First-principles data

Measurements on AlBO3 (R-3c) find a volume of 7.91 Å³/atom (diffraction). When AlBO3 (space group C2/c) is calculated with PBE0, the volume is 7.5 Å³ per atom. When Mn4NbTi (space group P63mc) (spin-restricted) is calculated with r²SCAN, the volume is 12.6 Å³ per atom. When MoO6SbSc (space group Pbca) is calculated with r²SCAN+rVV10, the volume is 13.0 Å³ per atom. We ran r²SCAN on CaGe2InRu (space group P4/nmm) and found that its volume is 21.1 Å³ per atom. We ran r²SCAN on N5ScW2 (space group Cmcm) and found that its volume is 12.5 Å³ per atom. When N2ZnZr (space group R-3m) is calculated with r²SCANh, the volume is 11.3 Å³ per atom. We ran r²SCAN+rVV10 on Cu2Mo2Te5 (space group R-3) and found that its volume is 26.6 Å³ per atom. We ran r²SCAN on As2ClCo2Li3 (space group I4/mmm) (spin-restricted) and found that its volume is 15.0 Å³ per atom.